We ran DFT (r2SCAN) on TaIrCu4 in F-43m and found that its crystal density is 13.83 g cm⁻³, its mean distance to the closest neighbouring atom is 2.502 Å, its lattice parameter a is 6.703 Å and its mean Ir-site bond distance (CN = 16) is 2.809 Å.

We ran DFT (r2SCAN) on Na3AuO in Pm-3m (under biaxial strain of +2% in the (001) plane) and found that its crystal density is 4.870 g cm⁻³, its mean distance to the closest neighbouring atom is 2.469 Å, its shortest O–neighbor distance in the first coordination shell is 2.247 Å, its maximum first-shell bond length around oxygen is 2.312 Å and its relative change in the (001) interplanar spacing is -0.868 %.

We ran DFT (r2SCAN) on Cd2Mg3S3Se2 in Imm2 and found that its crystal density is 3.655 g cm⁻³, its mean distance to the closest neighbouring atom is 2.502 Å, its lattice parameter a is 4.145 Å, its unit-cell parameter b is 4.159 Å, its c-axis length is 29.09 Å and its mean Mg-site bond distance (CN = 4) is 2.498 Å.

We ran DFT (r2SCAN) on zinc-blende ZnS (-2% uniaxial deformation along [001]) and found that its crystal density is 4.161 g cm⁻³, its mean distance to the closest neighbouring atom is 2.329 Å, its shortest Zn–neighbor distance in the first coordination shell is 2.329 Å, its maximum first-shell bond length around zinc is 2.329 Å and its mean transverse normal strain is 0.763 %. In experiments on unstrained ZnS (sphalerite, F-43m), the density is 4.04 g/cm³ (298 K).

When BaZrAs2O8 in C2/m is calculated with hybrid DFT (HSE06), the crystal density is 4.301 g cm⁻³, the mean distance to the closest neighbouring atom is 1.795 Å, the lattice parameter a is 8.758 Å, the unit-cell parameter b is 5.580 Å, the c-axis length is 8.008 Å and the angle between the a and c axes of the conventional cell is 92.55 °.

When InAlPBi in P-4m2 is calculated with DFT (r2SCAN), the crystal density is 5.559 g cm⁻³, the mean distance to the closest neighbouring atom is 2.576 Å, the lattice parameter a is 4.302 Å, the c-axis length is 12.32 Å and the mean Bi-site bond distance (CN = 4) is 2.769 Å.

We ran DFT (r2SCAN) on delafossite silver aluminate in R-3m and found that its crystal density is 6.292 g cm⁻³, its mean distance to the closest neighbouring atom is 1.966 Å, its lattice parameter a is 2.880 Å, its c-axis length is 18.39 Å and its shortest interatomic distance involving Ag is 2.111 Å. As measured, it has a = 2.887, c = 18.316 Å (3-layer polytype, powder XRD).

We ran DFT (r2SCAN) on V4Ge3Sn in R3m and found that its crystal density is 6.192 g cm⁻³, its mean distance to the closest neighbouring atom is 2.498 Å, its lattice parameter a is 4.281 Å, its c-axis length is 27.39 Å and its mean V-site bond distance (CN = 4) is 2.511 Å.